{"formula": "hafnium tin oxide (HfSn3O8)", "sg": "C2/m", "case": "O-site N (site 3 of 3), substitution level 1/16", "xc": "DFT-LDA", "substitutional energy [eV]": 4.79}
{"formula": "As2Ga3P", "sg": "Imm2", "case": "(100)-oriented surface, 4.0-Å-thick slab", "xc": "HSE06@PBE", "electron affinity [eV]": 3.42}
{"formula": "3R-MoS2", "case": "2D form, 2L", "xc": "PBE+D3(BJ)", "cleaving energy [J/m2]": 0.55}
{"formula": "ordered BaHf0.5Zr0.5O3", "sg": "P4/mmm", "case": "neutral O vacancy (next to 2 Zr), 30-atom supercell, elemental reference states", "xc": "GGA-PBE", "defect formation energy [eV]": 6.51}
{"formula": "chi-Co3W", "xc": "GGA-PBE", "average DOS within approximately ±0.2 eV of the Fermi level [states/eV per atom]": 0.679, "DOS spin polarization near E_F [%]": -11.26, "largest atomic spin magnetic moment [μB]": 0.324}
{"formula": "intermetallic RhCo", "sg": "R-3m", "case": "(11-20)-oriented surface, 6.6-Å-thick slab", "xc": "GGA-PBE", "surface energy γ [J/m2]": 2.18}
{"formula": "titanium tantalum silicide (TiTaSi4)", "sg": "Amm2", "case": "neutral Si vacancy (site 3 of 4), supercell of 30 atoms", "xc": "r²SCAN", "mean outward NN displacement Δr around the defect [angstrom]": -0.024, "largest atomic shift in the host crystal [angstrom]": 0.148}
{"formula": "orthorhombic GeSe", "case": "2D form, 4L", "xc": "DFT-LDA", "E_vac − E_VBM [eV]": 4.97, "observed": "GeSe (orthorhombic (GeS-type, Pnma)): ionisation energy = 5.47 eV (photoemission)"}
{"formula": "intermetallic TiMoAl4", "sg": "P2/m", "case": "(100)-oriented surface, 18.3-Å-thick slab", "xc": "GGA-PBE", "WF [eV]": 4.13}
{"formula": "magnesium beryllium zinc sulfide (MgBeZn2S4)", "sg": "R3m", "case": "neutral Mg vacancy, supercell of 32 atoms", "xc": "GGA-PBEsol", "mean outward NN displacement Δr around the defect [angstrom]": -0.119, "largest atomic shift in the host crystal [angstrom]": 0.181}
{"formula": "lanthanum tantalum oxide (LaTaO4)", "sg": "C2/m", "xc": "SevenNet-0 (machine-learned potential)", "mean atomic volume [Å3/atom]": 17.0, "observed": "LaTaO4 (Cmc21): volume = 13.72 Å³/atom (diffraction)"}
{"formula": "BiGeSbTe4", "sg": "R3m", "case": "2D form, 2L", "xc": "HSEsol", "computed E_g (direct) [eV]": 0.749, "observed": "bulk BiGeSbTe4 (trigonal, R-3m): band gap = 0.2 eV"}
{"formula": "Hf2S2Se4Zr", "sg": "P3m1", "case": "Se-site As (site 3 of 4), substitution level 1/16", "xc": "LAK", "remark": "doubtful: the moment doesn't fit the electron count, so bands are partly filled on this k-mesh", "total spin moment per cell [μB]": 0.739, "largest atomic spin magnetic moment [μB]": 0.141}
{"formula": "silver indium telluride (AgInTe2)", "sg": "R3m", "xc": "GGA-PBEsol", "remark": "doubtful: it includes the strain energy of another functional's geometry", "ΔE_f [eV atom⁻¹]": -0.13, "observed": "AgInTe2 (I-42d): formation enthalpy = -115 kJ/mol (at 298 K, by electromotive force measurements)"}
{"formula": "willemite-II N4Si3", "case": "N-site C, substitution level 1/16", "xc": "GGA-PBE", "a [angstrom]": 6.515, "average nearest-neighbor distance at the 3-coordinate dopant site [angstrom]": 1.831, "ΔV_atom/V_atom [%]": 1.212}
{"formula": "Pb4Se4SnTe", "sg": "R3m", "case": "(11-20)-oriented surface, 4.3-Å-thick slab", "xc": "GGA-PBEsol", "electron affinity [eV]": 3.38}